According to r2SCAN+rVV10, Al₃AsSe₃ (Cmc2₁) has a shear modulus of 30 GPa and a Young's modulus of 75 GPa.
According to r2SCAN+U, ScCuO₃ (P6₃/mmc) has a density of 4.84 g/cm³ and a states at Fermi level of 0.124 per eV per atom.
At the r2SCAN level, IrB(010) surface (Cmcm) (slab: large) shows an adsorption energy of H2O by r2SCAN of -0.57 eV.
At the band alignment in G0W0 (on r2SCAN's bands) level, HfCs₁₂SiTe₂F₁₆(100) surface (P4/mmm) (remark: the crystal distorts in a learned potential) shows an ionisation energy by G0W0 at the most stable face of 3.38 eV and an electron affinity by G0W0 of -1.22 eV.
At the HSE06+D3 level, hexagonal CdSe shows a net magnetic moment of 0.00 μB per atom.
At the HSE06 level, Cs₂WO₃F₄ (Cmc2₁) shows a calculated band gap of 4.94 eV.
According to PBEsol, AlRuTi₂ (Pmma) has a density of 6.27 g/cm³, an energy above competing phases of 75 meV/atom and a states at Fermi level of 0.79 per eV per atom.
At the r2SCAN+rVV10 level, ZrHfO₄(010) surface (P2₁/c) shows a surface energy of 1.63 J/m².
At the r2SCAN+U+rVV10 level, AlNi₂LiO₆ (C2/m) shows a volume of 9.6 Å³ per atom.
At the r2SCAN level, Ba2ScIrO3 (Cmcm) shows a shear modulus of 45 GPa and a Young's modulus of 114 GPa.
According to r2SCAN, Sn₄HgAu₃Co₃ (C2/m) (remark: the magnetic order is undecided) has a net magnetic moment of 0.00 μB per atom.
At the r2SCAN level, LaAg5In (Pnma) shows a net magnetic moment of 0.00 μB per atom.
At the r2SCAN level, LiB₃N (P3̄m1) shows a shear modulus of 82 GPa and a Young's modulus of 204 GPa.
According to r2SCAN, Cu₄Ru₂Ba₂P₅ (I4mm) has a density of 6.19 g/cm³, an energy above competing phases of 55 meV/atom, a cohesive energy of 4.44 eV/atom and a states at Fermi level of 0.49 per eV per atom.
According to PBEsol, MgZnAlO₅B (Pbam) has a bulk modulus of 177 GPa.
At the r2SCAN level, Th3Co3Sn4 (I-43d) shows a bulk modulus of 70 GPa.
According to r2SCAN, Ga₃BAs₄ (Pmn2₁) has a bulk modulus of 84 GPa.
At the r2SCAN level, the (321) surface of A15 V3Pt (Pm-3n) shows a surface energy of 2.79 J/m².
According to r2SCAN, Pt₄Zr₃As₄(100) surface (P4̄3m) (remark: may be polar) has a surface energy of 1.30 J/m².
At the r2SCAN+U level, CrCa₃O₅ (P4/nmm) shows a formation energy of -2.90 eV per atom.
According to r2SCAN, NbFeAs4 (Cm) has a density of 7.15 g/cm³, an energy above competing phases of 144 meV/atom, a cohesive energy of 3.98 eV/atom and a states at Fermi level of 0.36 per eV per atom.
According to r2SCAN, MnN (P4/mmm) has a largest atomic moment of 3.45 μB, a magnetisation of 0.20 T, a size of the spin polarisation at Fermi level of 12 % and a lead of parallel spins over the best other order of -163 meV per magnetic atom. Measurements on MnN (θ, tetragonally distorted rocksalt, I4/mmm) find an ordered moment of 3.3 μB (for Mn, 298 K, neutron powder diffraction).
According to HSE06, BaCu2GeSe4 (P3121) has a calculated least direct gap of 1.61 eV. When BaCu2GeSe4 (P3121) is measured, the optical gap is 1.91 eV (at an unstated temperature).
At the B3LYP level, TaAl₁₇Au₁₈S₃₆ (P3̄m1) shows a formation energy of -0.91 eV per atom.